## NOSc$_2$ (P4/mmm), (110) surface
r2SCAN results
work function: 1.45 eV

## Cs8PbSn3Te12 (C2), neutral Te vacancy
HSE06+D3 results
change of the net moment by a vacancy: 0.00 μB

## KU2S2F4 (I4/mmm), (110) surface
r2SCAN results
ionization energy: 3.86 eV

## Hf$_3$Os$_4$Sn (Im-3m)
r2SCAN results
formation energy: -0.55 eV/atom

## Cr$_2$Li$_2$O$_7$ (C2/c)
r2SCAN results
shear modulus: 21 GPa
Young's modulus: 52 GPa

## Li3As (P63/mmc)
r2SCAN results
formation energy: -0.82 eV/atom
expt.: formation enthalpy -340 kJ/mol

## Ca$_2$Na$_3$O$_6$Ta (Fddd)
r2SCAN results
volume: 12.7 Å³/atom
expt.: volume 12.81 Å³/atom (298 K, diffraction)

## Ag$_2$CsS$_3$SeV (P1)
r2SCAN+rVV10 results
volume: 26.8 Å³/atom

## TaPt2 (Pnma)
r2SCAN results
volume: 15.9 Å³/atom
expt.: TaPt2 (Cmcm): volume 15.90 Å³/atom (diffraction)

## KS$_4$Th$_2$ (P2$_1$/m)
r2SCAN results
remark: the magnetic order is undecided
largest atomic moment: 0.16 μB
magnetisation: 0.05 T
size of the spin polarisation at Fermi level: 77 %

## As$_{30}$HgSn$_{10}$ (R-3m)
r2SCAN+rVV10 results
volume: 24.7 Å³/atom

## CuCd2AlTe4 (I-42m)
r2SCAN results
net magnetic moment: 0.00 μB/atom

## ordered Zr$_{0.5}$Ti$_{0.5}$Zn$_2$ (F-43m), (311) surface
r2SCAN results
surface energy: 1.73 J/m2

## IrMgTaZn (F-43m), (110) surface
r2SCAN results
surface energy: 2.00 J/m2

## La24Cu21Sb32 (R3), (0001) surface
r2SCAN results
remark: perhaps lowered by a distortion
surface energy: 1.00 J/m2

## CsCuPt$_2$Si (I-4m2)
r2SCAN results
density: 8.21 g/cm³
energy above competing phases: 347 meV/atom
cohesive energy: 4.24 eV/atom
states at Fermi level: 0.21 per eV per atom

## LaPd4B (Pnma)
r2SCAN results
net magnetic moment: 0.00 μB/atom

## Na7ZnAlSi3O12 (P1)
r2SCAN results
hole self-trapping energy: 1.09 eV
depth of the self-trapped hole's level: 2.28 eV

## IrO$_4$Ta (I4$_1$md)
r2SCAN results
shear modulus: 87 GPa
Young's modulus: 236 GPa

## Co$_5$MnPt$_4$ (C2)
r2SCAN results
shear modulus: 85 GPa
Young's modulus: 225 GPa

## Hf$_{15}$N$_{15}$O$_9$Ti (R3)
HSE06 results
calculated least direct gap: 2.62 eV
calculated band gap with spin-orbit coupling: 2.60 eV

## GaHg$_2$NaSe$_4$ (I-4), (103) surface
r2SCAN results
surface energy: 0.25 J/m2

## BeCMg (P4/nmm), (001) surface
r2SCAN results
surface energy: 0.98 J/m2

## BeCd$_3$S$_8$ (R3)
r2SCAN results
net magnetic moment: 0.00 μB/atom

## Mg$_{12}$Sc$_3$Si (P2$_1$/m)
r2SCAN results
net magnetic moment: 0.00 μB/atom

## GeNa$_4$P$_4$Sn$_3$ (P3m1), (11-20) surface
r2SCAN+rVV10 results
surface energy: 0.87 J/m2

## As$_5$C$_8$Hf$_{12}$ (P-6m2), (0001) surface
r2SCAN results
surface energy: 0.29 J/m2

## P$_2$V (I4/mcm)
r2SCAN results
largest atomic moment: 1.07 μB
magnetisation: 0.00 T
size of the spin polarisation at Fermi level: 0.00 %
lead of parallel spins over the best other order: -98 meV per magnetic atom

## C$_4$Hf$_3$Ta (Cmmm)
r2SCAN results
volume: 12.1 Å³/atom

## ordered Cs$_{0.5}$Rb$_{0.5}$S$_2$ (I-42d)
HSE06 results
calculated least direct gap: 2.88 eV
calculated band gap with spin-orbit coupling: 2.87 eV

## AgO$_3$Ta (R-3c)
r2SCAN, of the electrons alone, at long wavelengths results
refractive index: 2.431
birefringence: 0.007

## MgMnO$_3$ (C2/m)
HSE06 results
calculated least direct gap: 2.91 eV
density: 4.07 g/cm³
energy above competing phases: 90 meV/atom